Simulation summary

Calculations on a (001)-oriented TiCoGa₂ surface (Cmcm, No. 63) (6.2 Å slab) with r2SCAN yield a workfunction of 4.3 eV.

Calculations on Ag4Hg2Sn2S5ClSe2 (Cm) (far pair) with HSE06 yield a calculated widest band gap in the vicinity of the Fermi level of 1.085 eV and a calculated HOMO-LUMO gap of 1.085 eV.

With r2SCAN, we obtain for Sc3Ru2Cu (P4/mmm) a unit-cell parameter a of 3.240 angstrom, a lattice parameter c of 9.512 angstrom, a crystal density of 6.660 g cm⁻³, a ⟨d_NN⟩ of 2.752 angstrom and an average distance from Cu to its 14 nearest neighbors of 2.990 angstrom.

Calculations on Ta₄C₂SbAs (P-6m2, No. 187) with PBEsol yield a lowest ω_opt(Γ) (< 0 if imaginary) of 72.19 cm-1.

With HSEsol, we obtain for Sr₂NiRu₃Ge₄ (C222, No. 21) a volume of 18 Å³ per atom.

Calculations on Ga-site Zn (site 2 of 4) in Ga₄Al₄TeSe₇ (P3m1, No. 156) (substituted fraction x = 1/16) with LDA (remark: doubtful: it includes the strain energy of another functional's geometry) yield a substitutional energy of 0.8 eV.

Calculations on a neutral As vacancy (site 3 of 6) in InGa3Al2As6 (P1) (24-atom cell, from the pure elements) with LDA (remark: doubtful: it includes the strain energy of another functional's geometry) yield a formation enthalpy of 3.3 eV.

With WC, we obtain for a (010)-oriented BaSI surface (C2/m, No. 12) (6.4 Å slab) an ionization potential of 4.5 eV.

With PBEsol, we obtain for N-site C (site 2 of 8) in InAl₇N₈ (Pm, No. 6) (substituted fraction x = 1/16) (remark: doubtful: the moment doesn't fit the electron count, so bands are partly filled on this k-mesh) a total spin moment m_s of the cell of 0.500 μB and a maximum atom-resolved spin moment of 0.240 μB.

Calculations on a neutral Ga interstitial in AuGa₅Te₈ (C2, No. 5) (56-site supercell, all Δμ = 0 relative to the elemental phases) with r2SCAN+rVV10+SOC (remark: doubtful: it includes the strain energy of another functional's geometry) yield a formation enthalpy of 1.3 eV.

Calculations on Ru₃Co₂Ni (P3m1, No. 156) with r2SCAN yield a magnetic moment of 0.7 Bohr magnetons per atom.

Calculations on Zr-site Zn in cubic BaZrO₃ (substituted fraction x = 1/8) with WC (remark: doubtful: the moment doesn't fit the electron count, so bands are partly filled on this k-mesh) yield a calculated widest band gap in the vicinity of the Fermi level of 2.853 eV and a calculated HOMO-LUMO gap of 0.000 eV. Measurements on undoped BaZrO3 (cubic perovskite, Pm-3m) find a band gap of 4.76 eV (UV-visible transmittance).

With HSE06, we obtain for Pd2AsTe (P21/c) (remark: doubtful: it includes the strain energy of another functional's geometry) an E_f of -0.5 eV/atom.

With HSE06, we obtain for Mg2ScVO6 (R3) a calculated widest band gap in the vicinity of the Fermi level of 3.816 eV and a calculated HOMO-LUMO gap of 3.816 eV.

Calculations on a neutral Se monovacancy (site 2 of 2) in Hf₅S₈Se₂ (P3m1, No. 156) (45-site supercell, all Δμ = 0 relative to the elemental phases) with LDA (remark: doubtful: it includes the strain energy of another functional's geometry) yield a formation enthalpy of 3.2 eV.

With r2SCAN, we obtain for Ta-site Rh in ferroelectric LiTaO₃ (substituted fraction x = 1/8) a total spin moment m_s of the cell of 2 μB and a maximum atom-resolved spin moment of 1.028 μB.

With PBEsol, we obtain for C-site Se in rock salt NbC (substituted fraction x = 1/16) a DOS near E_F (about ±0.4 eV) of 0.331 states/eV per atom.

With r2SCAN+D3(BJ), we obtain for InSnTe (R-3m, No. 166) (remark: doubtful: the gap is so narrow that the bands may be crossed or inverted) a calculated smallest valence-to-conduction band gap at the same k-point of 0.067 eV.

With optB86b-vdW, we obtain for a neutral Sn monovacancy (site 4 of 4) in Sn₄S₇Te (Pm, No. 6) (24-atom simulation cell) a DOS near E_F (about ±0.4 eV) of 0.101 states/eV per atom.

Calculations on Cu₄SnSiS₆ (Cm, No. 8) with HSE12 yield an effective mass of electrons of 0.27 m₀.

With PBEsol, we obtain for Mg₈HfZr₃Pb₄ (I4/mmm, No. 139) a longitudinal wave velocity of the polycrystalline aggregate of 4.266 km s⁻¹, a transverse acoustic velocity v_T in polycrystalline form of 2.541 km s⁻¹ and a Debye characteristic temperature from elastic data of 300.9 K.

With r2SCAN, we obtain for Mg₄IrPdGe₂ (P-6m2, No. 187) an E_f of -0.5 eV/atom.

With r2SCAN, we obtain for Sn-site Bi (site 2 of 2) in SnSi₃ (P-4m2, No. 115) (substituted fraction x = 1/6) a substitutional energy of 1.1 eV.

With HSE06, we obtain for the neutral C interstitial in Ti₈Sn (I4/mmm, No. 139) (27-atom simulation cell) a DOS near E_F (about ±0.4 eV) of 0.704 states/eV per atom.